MoFe2Al (I4/mmm, #139), +2.25% biaxial strain in the (001) plane
functional: GGA-PBEsol
ε_⊥ (normal to the (001) plane): -1.572 %

Al4P2AsSb (Pmm2), at 6 GPa
functional: PET-OMat-S (machine-learned potential)
volume per atom: 21.9 Å³ per atom

Cs (Im-3m)
functional: r²SCAN
volume per atom: 122.7 Å³ per atom
measured: volume = 111.66 Å³/atom (78 K, diffraction)

gamma-Mg2GeO4
functional: rev-vdW-DF2
orientationally averaged effective hole mass (harmonic average): 0.918 m₀

Ba2CaAs2 (Cmc2_1, #36), +2.4% biaxial strain in the (001) plane
functional: HSE06@PBE
theoretical energy gap: 1.61 eV

L12 MnPt3, spins alternating (111) planes
functional: GGA-PBEsol
DOS within ~0.4 eV of E_F: 0.999 states/eV per atom
maximum site-projected spin moment: 3.507 Bohr magnetons
energy referenced to the solution from a ferromagnetic initial guess: 183.8 meV per Mn atom
measured: MnPt3 (Cu3Au type, Pm-3m): ordered moment = 3.6 μB (for Mn, 77 K, atomically ordered)

ZnSiO3 (C2/m, #12)
functional: GGA-PBE
remark: doubtful: it includes the strain energy of another functional's geometry
heat of formation: -1.97 eV atom⁻¹
measured: ZnSiO3 (phase not stated): formation enthalpy = -1260 kJ/mol (298 K)

Ta2O5 (Pbam, #55)
functional: HSE06@PBE
theoretical minimum vertical band gap: 4.963 eV
measured: Ta2O5 (Amm2): band gap = 4.0 eV (powder, diffuse reflectance)

Fe2CoNi (P4/mmm, #123)
functional: EAM (force field)
elastic stiffness c44: 97.55 GPa
Poisson's ratio (Voigt–Reuss–Hill average): 0.353
longitudinal wave speed c_L in a polycrystal: 4.910 km/s
polycrystalline transverse sound velocity: 2.339 km/s
Debye temperature derived from elastic moduli: 348.4 K

Ti2WNbRu4 (Pmmm)
functional: GGA-PBE
density ρ: 10.73 g/cm³
avg. NN distance r_NN: 2.661 Å
unit cell dimension a: 3.033 Å
unit-cell parameter b: 6.070 Å
lattice parameter c: 6.526 Å
mean bond length between the W site and its 14 nearest neighbours: 2.906 Å

Nb2CrSe4 (C2/m, #12)
functional: GGA-PBEsol
remark: doubtful
unit cell dimension a: 13.32 Å
unit-cell parameter b: 3.341 Å
lattice parameter c: 6.240 Å
density ρ: 7.326 g/cm³
avg. NN distance r_NN: 2.477 Å
angle β between the conventional lattice vectors a and c: 115.3 deg
measured: a = 14.03, b = 3.481, c = 6.28 Å (diffraction, on the paper's own axes)

HfO2 (Pca2_1, #29)
functional: HSE06
theoretical minimum vertical band gap: 6.240 eV
measured: HfO2 (phase not stated): smallest direct gap = 5.9 eV

SrPb3 (Pm-3m)
functional: MACE-MPA-0 (machine-learned potential)
compression modulus: 31 GPa

TaNb4CrN6 (P3m1, #156), +0.8% uniaxial strain along [11-20]
functional: r²SCAN
strain averaged over the two transverse directions: -0.163 %

B2 PdCu (Pm-3m, #221)
functional: GGA-PBEsol
remark: doubtful
DOS within ~0.2 eV of E_F: 0.707 states/eV per atom

HfSi (F-43m, #216)
functional: GGA-PBE
heat of formation: 0.51 eV atom⁻¹
measured: HfSi (Pnma): formation enthalpy = -34 kcal/mol (298 K, listed as formation energy)

HO (P4_12_12, #92)
functional: r2SCAN+D3(BJ)
unit cell dimension a: 3.233 Å
lattice parameter c: 11.08 Å
density ρ: 1.951 g/cm³
avg. NN distance r_NN: 0.998 Å
measured: a = 4.06, c = 8 Å (tetragonal), density = 1.6434 g/cm³ (solid, 268.7 K)

TaNb3Si3Ge (Pm, #6)
functional: PET-MAD-S 1.6 (machine-learned potential)
compression modulus: 166 GPa

B1 LaP, +3% biaxial strain in the (001) plane
functional: GGA-PBE
remark: doubtful
DOS within ~0.2 eV of E_F: 0.070 states/eV per atom

Au2AgSn2 (I41/amd)
functional: PBEsol+D3
DOS within ~0.2 eV of E_F: 0.346 states/eV per atom

Cd4Se2STe (Pmm2, #25), +3% uniaxial strain along [100], other dimensions held
functional: r²SCAN
CBM effective mass: 0.10 m₀

FeB5Si4 (R3m, #160)
functional: GGA-PBE
unit cell dimension a: 3.199 Å
lattice parameter c: 38.51 Å

1T-NiTe2
functional: WC
DOS within ~0.2 eV of E_F: 0.558 states/eV per atom

Ta2VMn (P2/m, #10), +2% biaxial strain in the (001) plane
functional: vdW-DF-cx
DOS within ~0.2 eV of E_F: 0.953 states/eV per atom
average electron speed at the Fermi level: 3.821 10⁵ m/s
strain-induced change in total energy: 11.07 meV per atom
half-trace of the in-plane stress tensor (compression negative): 5.911 GPa